At the r²SCAN+rVV10 level, PtRa₄Se₃ (space group Pm-3m) (remark: without LO-TO splitting) shows a highest Γ-point phonon frequency of 117 cm⁻¹.

According to r²SCAN, BaO (space group F-43m) has an electronic dielectric permittivity ε_el (r2SCAN meta-GGA) of 3.54. In the lab, BaO (Fm-3m) shows an electronic permittivity of 3.83.

At the r²SCAN+D4 level, Ge₄Se₃I₂ (space group P-3m1) shows a computed Kane energy parameter of the lowest vertical band-to-band transition of 0.55 eV and a computed absorption onset relative to the band gap of 0.26 eV.

At the PET-MAD, harmonic, on a structure that the potential relaxed and DFT didn't level, MgNa₂P₂O₇ (space group P-42₁m) (element: Na) shows a MLIP-predicted lowest ω_opt(Γ) (< 0 if imaginary) of 29 cm⁻¹, a ML-potential frequency of the top Gamma-point phonon excluding the LO shift of 1171 cm⁻¹, a MLIP-predicted frequency of the softest cell-doubling mode (negative for an unstable mode) of -31 cm⁻¹, a wavenumber of the largest imaginary mode from a machine-learned force field (written as negative, 0 if absent) of -31 cm⁻¹ and a highest phonon wavenumber calculated with a machine-learning force field of 1220 cm⁻¹.

At the r²SCAN level, Bi₃Ti₃RbTe (space group R-3m) shows a computed electronic band gap of 0.00 eV.

According to r²SCAN, AgMgCa (space group Pnma) has a solar-weighted absorptance of a planar surface of 21 %, a plasmonic figure of merit −ε′/ε″ at 350 nm of 1.56, a reflectance R at λ = 350 nm of 64 %, a light transmittance τ_v of a layer of thickness 10 nm under daylight illumination of 40 %, a polarization-dependent reflectance difference (350 nm) of 8 points and a ratio of the second-largest to the largest principal plasma energy of 0.91.

According to r²SCAN+rVV10, Ba₃SbF₄ (space group P4/mmm) has a ratio of the second-largest to the largest principal plasma energy of 1.

At the r²SCAN+rVV10 level, cadmium telluride (space group P6₄22) shows a minimum optical phonon frequency at q = 0 of 10 cm⁻¹ and a highest zone-centre phonon wavenumber with the longitudinal-optical (LO) correction of 168 cm⁻¹.